* SiN2 [Pa-3]: hybrid DFT (HSE06) theoretical band gap 6.7 eV
* SnIrSe [P21/c, No. 14]: DFT (r2SCAN) theoretical band gap 0.6 eV
* stannite Cu2CdSnS4: hybrid DFT (HSE06) theoretical band gap 1.2 eV; vs observed: band gap = 1.29 eV (stannite, direct)
* AgZnInSe3 [Cm, No. 8]: hybrid DFT (HSE06) theoretical band gap 0.9 eV
* NaSbS2 [C2/m]: HSE06+D3 theoretical band gap 0.6 eV; vs observed: NaSbS2 (C2/c): optical gap = 1.73 eV (at room temperature, by diffuse reflectance, on a powder)
* Ba2CuUO6 [I4/m, No. 87]: hybrid DFT (HSE06) theoretical band gap 3.1 eV
* Li2MgH4 [Cmmm]: hybrid DFT (HSE06) theoretical band gap 5.0 eV
* double perovskite Ba2MgWO6 [Fm-3m, No. 225]: hybrid DFT (HSE06) theoretical band gap 4.4 eV
* Li4VO4F [Cc, No. 9]: hybrid DFT (HSE06) theoretical band gap 5.7 eV
* BiCuPdS3 [P212121, No. 19]: hybrid DFT (HSE06) theoretical band gap 1.3 eV
* ZnInAsS [R3m]: hybrid DFT (HSE06) theoretical band gap 0.9 eV
* Si2TeSe2 [Cc]: hybrid DFT (HSE06) theoretical band gap 2.1 eV
* La6Ga11TaO28 [C2, No. 5]: hybrid DFT (HSE06) theoretical band gap 5.3 eV
* fergusonite LaNbO4 [C2/c]: HSEsol theoretical band gap 5.2 eV; vs observed: band gap = 4.35 eV (monoclinic fergusonite, powder, UV-vis diffuse reflectance)
* RbLiCrO4 [P31c, No. 159]: hybrid DFT (HSE06) theoretical band gap 4.4 eV
* rosiaite-type MnSb2O6: DFT (r2SCAN) theoretical band gap 1.4 eV; vs observed: MnSb2O6 (P321): band gap = 1.78 eV (nanostructure, photoacoustic spectroscopy)
* double perovskite Ca2MgWO6: hybrid DFT (HSE06) theoretical band gap 4.9 eV
* Mg3SeS2 [Cc, No. 9]: DD-RSH-CAM with spin-orbit coupling theoretical band gap 5.0 eV
* CuAsSe2 [Pnma, No. 62]: HSE06+D3 theoretical band gap 1.1 eV
* AlSe [R3m, No. 160]: hybrid DFT (HSE06) theoretical band gap 2.1 eV
* NiSi3P4 [I-42m, No. 121]: hybrid DFT (HSE06) theoretical band gap 0.9 eV
* K2ZnO2 [Ibam, No. 72]: hybrid DFT (HSE06) theoretical band gap 3.6 eV
* CuNbO3 [C2/m]: r²SCANh theoretical band gap 2.0 eV; vs observed: band gap = 2.0 eV (monoclinic)
* Si2(CN2)N2 [Aea2, No. 41]: hybrid DFT (HSE06) theoretical band gap 5.8 eV